Calculated properties

Within r²SCAN+rVV10, the 1T-tantalum disulfide(0001) surface [P-3m1] is found to have a work function Φ of 5.20 eV. Experiment gives TaS2 (P-3m1) a work function of 5.2 eV.